* Nb<sub>3</sub>WO<sub>8</sub> in Cmmm, -0.75% biaxial strain parallel to (100): SCAN DOS within ~0.4 eV of E<sub>F</sub> 0.399 states/eV per atom
* InAlZnO4 in R3m: r2SCAN+rVV10 m<sub>h</sub>* (harmonic average over directions) 1.717 mₑ
* KV<sub>3</sub>O<sub>8</sub> in P2<sub>1</sub>/m: PBE+U lattice parameter a 5.149 Å, cell length b 8.817 Å, lattice constant c 8.035 Å, lattice parameter β (conventional cell) 102.0 degrees [experimental value: a = 4.974, b = 8.379, c = 7.636 Å (powder XRD, on the paper's own axes)]
* ordered Ge<sub>0.1875</sub>Si<sub>0.8125</sub> in Cm, +0.8% biaxial strain parallel to (001): HSE06@PBE calculated min. direct gap 1.424 eV
* ZnPbS2 in P4/mmm: DFT (PBE) volumetric mass density 6.251 g/cm3, avg. NN distance r<sub>NN</sub> 2.803 Å, lattice parameter a 3.994 Å, lattice constant c 5.607 Å, ⟨d⟩ from the Zn site to its 6 NNs 2.817 Å
* AuCuSnBi in P3m1: r2SCAN meta-GGA volume 22 Å3/atom
* VS<sub>2</sub>, 2D slab: PET-OMAD-S (machine-learned potential) (remark: without LO-TO splitting) maximum zone-center phonon frequency (no LO-TO splitting) 442 cm⁻¹
* rock salt ScN in Fm-3m: RPBE+SOC ΔE<sub>f</sub> -1.7 eV atom⁻¹ [experimental value: formation enthalpy -284.5 kJ/mol (single crystal, 298 K)]